DFT results

Si2Te3 in P1, #1 | HSE06 | magnetic moment per atom 0.00 μ_B/atom
Sc2SrS4 in Pnma, #62 | HSE06 | ΔHf -2.24 eV atom⁻¹
Hg2SbF6 in I4/mmm, #139 | r²SCAN+rVV10 | volume 18.5 A^3/atom
Ti2Zr(310) in C2/m, #12 | r2SCAN | E_surf 1.90 J/m^2
antipovite (Cu5O10P2) | HSE06, on the structure from r²SCAN+U | optical dielectric constant 3.51
PtTe4 in R-3m, #166 | r²SCAN+D4 | calculated E_gap 0.00 eV
AuMgAgSiTe4 in I-4, #82, temperature: 600, bands: hse06, carriers: electrons, doping: 19 | AMSET without the carriers' screening of phonons (r²SCAN's bands fitted to HSE06's, with spin-orbit coupling) | Seebeck coefficient calculated with AMSET at 600 K and an electron concentration of 10¹⁹ cm⁻³ -185 uV/K | maximum n-type power factor at 600 K (AMSET) 5.9 μW/(cm K²) | n-type PF_max at 600 K (AMSET, best axis) 7.1 μW/(cm K²) | AMSET n-type PF_best/PF_worst at 600 K and the optimal doping for the best axis 2.1 | ZT at optimal n-type doping (T = 600 K, assumed κL) 0.27
Zr3YB8 in P6/mmm, #191 | r2SCAN | ΔHf -0.97 eV atom⁻¹
Sn4AlGaRb2 in P21, #4, temperature: 300 | r2SCAN | highest principal lattice thermal conductivity (LTC) at room temperature from an r2SCAN phonon BTE calculation 0.98 W/mK | isotropic average of the lattice thermal conductivity tensor at room temperature without isotopic disorder (phonon Boltzmann equation, r2SCAN meta-GGA) 0.88 W/mK | Γ_4ph/Γ_total of heat-carrying phonons at room temperature (r2SCAN, BTE) 10.5 % | phonon mean free path at 50% cumulative lattice thermal conductivity at room temperature (BTE, r2SCAN) 21.0 nm | κL along a at room temperature (BTE, r2SCAN) 0.70 W/mK | κ_lat,b (300 K, BTE, r2SCAN) 0.95 W/mK
BeLi3Na3O4 in P63mc, #186 | r2SCAN | magnetic moment per atom 0.00 μ_B/atom
GeAsSe in Pnna, #52, carriers: electrons | HSE06 with spin-orbit coupling where it matters, at 300 K | electron density-of-states effective mass (HSE06) 1.27 m0
Cr2Y2O7 in I41/a, #88 | r²SCAN+U | shear modulus μ 99 GPa | Young's modulus 257 GPa
MgBi2O6 in P42/mnm, #136 | r2SCAN | density 7.81 g cm⁻³ | formation energy with respect to competing phases 14 meV atom⁻¹ | cohesive energy 3.98 eV atom⁻¹
Ti4ScN5 in I4/m, #87, spin-orbit: if heavy | anisotropic Eliashberg theory in r²SCAN | anisotropic Eliashberg Tc (r2SCAN, with any spin-orbit correction) 10.3 K
ReTa in Pm-3m, #221 | r²SCAN+rVV10 | density 18.98 g cm⁻³ | cohesive energy 8.68 eV atom⁻¹ | N(EF) 0.207 per eV per atom
Mg5Ga6O14 in P-1 | r2SCAN | shear modulus μ 103 GPa | Young's modulus 259 GPa
Ta(AsO3)(TeO3) in P21 | r²SCAN+rVV10 | ΔHf -1.94 eV atom⁻¹
Mn10LiAs4Te4 in P-42m, #111 | r2SCAN (remark: the magnetic order is undecided) | magnetic moment per atom 0.05 μ_B/atom
AuZnAgSiTe4 in I-4, #82, temperature: 300, bands: hse06, carriers: electrons, doping: 19 | AMSET without the carriers' screening of phonons (r²SCAN's bands fitted to HSE06's, with spin-orbit coupling) | μe (AMSET, 300 K) 822 cm2/V·s | electron drift mobility along the second-best axis at room temperature from AMSET 753 cm2/V·s | polar optical phonon (POP) fraction of intrinsic electron scattering at room temperature 95 % | intrinsic electron–polar-phonon scattering rate at room temperature 17.5 per ps | AMSET-calculated mobility at room temperature for an electron concentration of 10¹⁹ cm⁻³ 369 cm2/V·s | AMSET n-type conductivity at room temperature for n = 10¹⁹ cm⁻³ 591 S/cm
bixbyite Sc2O3 | r²SCAN0 (remark: without LO-TO splitting) | ω_max(Γ) 691 cm-1 [experiment: highest zone-centre phonon 669 cm⁻¹ (powder, Raman)]
ZrSiO in P4/nmm | PBEsol | B0 186 GPa
chalcopyrite MgSiP2(116) | r²SCAN+rVV10 | E_surf 1.17 J/m^2
half-Heusler PbPtZr | HSE06 | calculated E_gap 1.10 eV
Al3CuK2Te6 in C2/c, #15, temperature: 300 | r2SCAN | c-axis lattice thermal conductivity at room temperature from the Boltzmann transport equation with r2SCAN 0.21 W/mK
AlInMgTe4 in I-4, #82 | r²SCAN+rVV10 | B0 30 GPa
Al2GeSe in P-4m2 | r²SCAN+rVV10 | B0 64 GPa
BeAg2GeS4 in I-4, #82 | r2SCAN | magnetic moment per atom 0.00 μ_B/atom
cubic ZrOS | r²SCAN+rVV10 | ΔHf -2.84 eV atom⁻¹
LuGdO3 in C2, #5 | r2SCAN | volume 14.8 A^3/atom
PtTiO4 in Cmmm | r2SCAN | calculated direct band gap 0.12 eV
BeWO9P2 in P2/c, #13 | r2SCAN | magnetic moment per atom 0.00 μ_B/atom
AlMgBiS4 in P4/nnc, #126 | a learned potential, harmonic, on a structure that the potential relaxed and DFT didn't | lowest zone-center optical phonon frequency (MLIP, imaginary shown as negative) 27 cm-1 | ω_max(Γ) (MLIP, no LO-TO splitting) 481 cm-1 | lowest cell-doubling zone-boundary phonon frequency (MLIP, imaginary modes shown as negative) 16 cm-1 | frequency of the most unstable phonon mode with a machine-learned interatomic potential (negative, or 0 if all modes are stable) 0 cm-1 | highest phonon frequency from a machine-learned interatomic potential 481 cm-1 | average phonon frequency from a machine-learning interatomic potential 228 cm-1